First-principles data

marcasite-type RuAs2, at 4 gigapascals
functional: r²SCAN
remark: without LO-TO splitting
highest phonon wavenumber at q = 0 (without LO–TO splitting): 313 1/cm

Zr2Ba2N3F3 (P-4m2, tetragonal)
functional: HSE06@PBE
calculated bandgap energy: 3.20 eV

CuAu-ordered GaP0.5As0.5 (P-4m2, tetragonal), biaxial ε∥ = -0.5%, (001) plane
functional: HSE06@PBE
calculated bandgap energy: 1.62 eV
expt.: unstrained GaP0.5As0.5 (alloy, F-43m): band gap = 2.0 eV (300 K)

Rh2Se3 (R-3c, rhombohedral), at 1.5 gigapascals
functional: PET-OMat-S (machine-learned potential)
V/N: 19.0 Å^3/atom